Computed values

Calculations on W2MoReTe8 [Pm] with PBE+D3(BJ) yield a lattice parameter a of 6.281 angstrom, a b-axis lattice constant of 3.451 angstrom, a lattice constant c of 13.66 angstrom, a density of 9.398 g/cc, an average nearest-neighbour interatomic distance of 2.720 angstrom and a ∠(a, c) of the conventional cell of 94.28 degrees. With DFT-PBE, we obtain for a two-dimensional (2D) nanosheet of SnS2 a VBM depth below vacuum of 7.13 eV. With vdW-DF2, we obtain for Pb2HfRuO6 [C2/m] an atomic volume of 14.3 Å3/atom. Calculations on Ni3Cu4 [I4/mmm] (at 8 GPa) with DFT-r2SCAN yield a density of states within about 0.2 eV of the Fermi energy of 0.733 states/eV per atom, a near-EF spin polarization of -40.89 % and a largest local magnetic moment (spin contribution) of 0.537 Bohr magnetons. With DFT-PBE, we obtain for Mg5Zn3O8 [R3m] (+1% biaxial strain in the (0001) plane) an atomic volume of 10.0 Å3/atom. Calculations on Al7Ge2Si7 [P3m1] with r2SCAN+rVV10 yield a density of states within about 0.4 eV of the Fermi energy of 0.293 states/eV per atom. With DFT-PBE, we obtain for rock-salt LaAs [Fm-3m] a density of 5.980 g/cc, an average nearest-neighbour interatomic distance of 3.096 angstrom, a lattice parameter a of 6.193 angstrom and a mean distance between the arsenic site and the 6 closest atoms of 3.096 angstrom. As measured, it has a = 6.14 Å (rock salt). With HSE06@PBE, we obtain for ordered ZnS0.5Se0.25Te0.25 [P3m1] (P3m1 order with 20% unlike pairs) a theoretical band gap of 1.21 eV. With DFT (LDA), we obtain for InGaS3 [R32] (remark: without LO-TO splitting) a maximum zone-center phonon frequency (no LO-TO splitting) of 360 1/cm. Calculations on PrHg2 [P6/mmm] with DFT-PBE (remark: not the ground state) yield a density of 11.43 g/cc, an average nearest-neighbour interatomic distance of 3.089 angstrom, a lattice parameter a of 5.063 angstrom, a lattice constant c of 3.548 angstrom and a mean distance between the praseodymium site and the 14 closest atoms of 3.438 angstrom. With DFT-PBE, we obtain for ordered Cd0.125Zn0.875Te [R3m] (-1% biaxial strain in the (0001) plane) an atomic volume of 29.9 Å3/atom. With DFT-PBE, we obtain for MgZn2O3 [Cmc21] a longest center-to-vertex distance in the Mg coordination polyhedron of 1.996 angstrom. Calculations on PbGeO2 [P4mm] with r2SCAN+rVV10 yield an atomic volume of 15.8 Å3/atom. With DFT-PBEsol, we obtain for Ag6BiSbO8 [P2] (on the lattice of Na6BiSbO8) an average nearest-neighbour interatomic distance of 2.149 angstrom and a mean radius of the first coordination shell around the silver site of 2.394 angstrom. Calculations on Ti3PtSi4 [P21/m] with DFT-PBE yield an atomic volume of 15.0 Å3/atom. With DFT-PBEsol, we obtain for a two-dimensional (2D) nanosheet of BiSbTe3 (-0.75% biaxial strain in its plane) a theoretical band gap of 0.83 eV. With GFN1-xTB (tight binding), we obtain for In6GaAlN8 [P3m1] a bulk modulus of 82 GPa. With revTPSS, we obtain for TiMn2 Laves phase an atomic volume of 12.2 Å3/atom. Experimentally, TiMn2 (P63/mmc) has a volume of 13.38 Å³/atom (diffraction). With DFT (LDA), we obtain for Li2Cu2WS4 [I-42m] a density of states within about 0.2 eV of the Fermi energy of 0.799 states/eV per atom. With DFT-r2SCAN, we obtain for SnSSe [P63mc] (on the lattice of ReSSe) a density of states within about 0.2 eV of the Fermi energy of 0.628 states/eV per atom. Calculations on Cs2LiScCl6 [R-3m] with DFT (LDA) yield an effective mass of electrons of 2.00 m_e. With PBE0@PBE, we obtain for HfZr3C4 [P-43m] a theoretical band gap of 1.13 eV. With DFT (LDA), we obtain for Ga3B2N5 [I-4m2] (+1.5% shear strain between [001] and [110]) a theoretical smallest valence-to-conduction band gap at the same k-point of 2.969 eV. Calculations on ordered Ga0.875Al0.125P [P3m1] (-2% biaxial strain in the (0001) plane) with DFT-PBE yield a theoretical band gap of 1.33 eV.